First-principles data

r2SCAN+U gives LiNiO2 [P2/c] an E_f of -1.51 eV/atom. In experiments on LiNiO2 (R-3m), the formation enthalpy is -593.2 kJ/mol (powder, 298 K, high-temperature oxide melt drop solution calorimetry).
r²SCAN gives LuKGeS₄ [P2₁] an E_f of -1.41 eV/atom.
rev-vdW-DF2 gives PrOI [P4/nmm] an E_f of -2.77 eV/atom.
r2SCAN+rVV10 predicts that NbGa₂RbO₆ [P6₃22] has an E_f of -2.29 eV/atom.
r²SCAN gives Ba2Mn2As2O [P-4m2] an E_f of -1.47 eV/atom.
HSE gives TaRbCs₂S₄ [Pnma] an E_f of -1.42 eV/atom.
r2SCAN+U gives double perovskite UMnSr₂O₆ an E_f of -3.11 eV/atom.
r²SCAN predicts that CrScLa₂O₆ [C2/c] has an E_f of -3.49 eV/atom.
r2SCANh gives BaRaSe₂ [R3̄m] an E_f of -2.37 eV/atom.
r2SCAN+U gives Cr4O5(OH)3 [Cm] an E_f of -1.94 eV/atom.
r²SCAN predicts that cubic strontium chloride has an E_f of -2.85 eV/atom. In experiments on it, the formation enthalpy is -828.9 kJ/mol (cubic, 298 K).
GGA-PBE predicts that Ba2Lu2Be2O7 [R-3m] has an E_f of -2.83 eV/atom.
r2SCAN+rVV10 predicts that Cs2TiTe3 [Cmcm] has an E_f of -1.15 eV/atom.
r²SCAN gives TaTl₂F₆ [F4̄3m] an E_f of -2.58 eV/atom.
r²SCAN gives Dy₆O₁₀ [C2/m] an E_f of -3.61 eV/atom.
r2SCAN+U predicts that Fe₄La₃BaO₁₂ [Cm] has an E_f of -2.67 eV/atom.
r²SCAN predicts that V₄Cr₂C₃H₃ [C2/m] (treated as non-magnetic) has an E_f of -0.30 eV/atom.
r²SCAN gives RhK₂RbF₆ [R3] an E_f of -2.62 eV/atom.
r2SCAN+U gives ReNiBa₂O₆ [Fm3̄m] an E_f of -2.40 eV/atom.
r²SCAN predicts that LuBiB₂O₆ [P2₁/m] has an E_f of -2.58 eV/atom.
r2SCAN+rVV10 predicts that ZnNa₂Po₂ [Ibam] has an E_f of -0.68 eV/atom.
r²SCAN predicts that Sn₄AuCs₃ [R3m] has an E_f of -0.30 eV/atom.
r2SCAN+U gives manganese dioxide (MnO₂) [C2/m] an E_f of -1.79 eV/atom. As measured, MnO2 (pyrolusite, β, P42/mnm) has a formation enthalpy of -520.03 kJ/mol.
r²SCAN predicts that B₂AsN [I4̄2d] has an E_f of -0.15 eV/atom.